DFT results

r2SCAN predicts that orthorhombic CaSc₂SiS₂ [Cmcm, no. 63] has an energy of formation of -1.78 eV/atom.
r2SCAN gives AgZn3ScO5 [R3m] an energy of formation of -1.98 eV/atom.
r2SCAN predicts that orthorhombic LuPaO₄ [Pmmn, no. 59] has an energy of formation of -3.96 eV/atom.
r2SCAN+rVV10 gives monoclinic CsY₄TaO₉ [P2₁/m, no. 11] an energy of formation of -3.54 eV/atom.
HSEsol gives Pr2ZnO4 [P42/ncm] an energy of formation of -2.86 eV/atom.
r2SCAN gives YSc2SbO7 [Cmcm] an energy of formation of -3.20 eV/atom.
r2SCAN predicts that rhombohedral KRhGeSeS₃ [R-3, no. 148] has an energy of formation of -0.76 eV/atom.
r2SCAN+rVV10 predicts that Ag4F3 [P-3m1] has an energy of formation of -1.04 eV/atom.
HSE06 predicts that monoclinic Co₅MnAu₆O₁₂ [C2/m, no. 12] has an energy of formation of -0.88 eV/atom.
r2SCAN gives monoclinic Mn₃Nb₈O₁₆ [Cm, no. 8] an energy of formation of -2.48 eV/atom.
HSEsol predicts that Sr5SnSb2 [Cmcm] has an energy of formation of -1.02 eV/atom.
r2SCAN predicts that cubic K₃PtF [Pm-3m, no. 221] has an energy of formation of -1.18 eV/atom.
r2SCAN gives CmBN2 [R-3c] an energy of formation of -1.48 eV/atom.
r2SCAN+rVV10 predicts that chalcopyrite CuBSe2 [I-42d] has an energy of formation of -0.19 eV/atom.
r2SCAN predicts that tetragonal PrNiSn₃ [I4mm, no. 107] has an energy of formation of -0.45 eV/atom.
r2SCAN gives rhombohedral V₃N₂ [R-3c, no. 167] an energy of formation of -1.15 eV/atom.
r2SCAN predicts that tetragonal EuCdZn₆Ni₈(CN)₃₂ [I-4, no. 82] has an energy of formation of 0.15 eV/atom.
PBEsol gives Ba3Mg2Ir4 [Amm2] an energy of formation of -0.11 eV/atom.
revTPSS predicts that cubic BaCuAs [P2₁3, no. 198] has an energy of formation of -0.69 eV/atom.
r2SCAN predicts that cubic ThPd₃ [Pm-3m, no. 221] has an energy of formation of -0.91 eV/atom. Experiment gives ThPd3 (P63/mmc) a formation enthalpy of -344.4 kJ/mol (high-temperature direct synthesis calorimetry).
r2SCAN gives monoclinic PbZrO₃ [P2₁/c, no. 14] an energy of formation of -2.70 eV/atom.
r2SCAN gives orthorhombic KBeN [Cmce, no. 64] an energy of formation of -0.63 eV/atom.
r2SCAN+rVV10 gives tetragonal Hg₃Zn₃Se₄S₂ [P-4m2, no. 115] an energy of formation of -0.54 eV/atom.
r2SCAN predicts that monoclinic Na₂HfTeO₆ [P2₁/c, no. 14] has an energy of formation of -2.27 eV/atom.
r2SCAN+rVV10 gives rhombohedral TlGaF₆ [R-3, no. 148] an energy of formation of -2.48 eV/atom.
r2SCAN gives trigonal BaZnS₂ [P3₁21, no. 152] an energy of formation of -1.66 eV/atom.
r2SCAN predicts that Ag9Au17Bi [Imm2] has an energy of formation of -0.04 eV/atom.
r2SCAN+rVV10 predicts that zinc-blende ZnO has an energy of formation of -1.66 eV/atom. Experiment gives ZnO (wurtzite, P63mc) a formation enthalpy of -83.2 kcal/mol, or -1.8 eV/atom.
r2SCAN predicts that As2O3 [Cc] has an energy of formation of -1.26 eV/atom. Measurements on As4O6 (monoclinic, P21/c) find a formation enthalpy of -313 kcal/mol, or -1.36 eV/atom (298 K).
r2SCAN gives monoclinic Ir₃₆Zn₂₁Al₁₂Si₃H [Cm, no. 8] (no spin) an energy of formation of -0.56 eV/atom.
r2SCAN predicts that tetragonal MgIr₂O₆ [P4₂/mnm, no. 136] has an energy of formation of -1.35 eV/atom.
r2SCAN gives orthorhombic ordered Hf₀.₅Ti₀.₅Si₂ [Amm2, no. 38] an energy of formation of -0.55 eV/atom.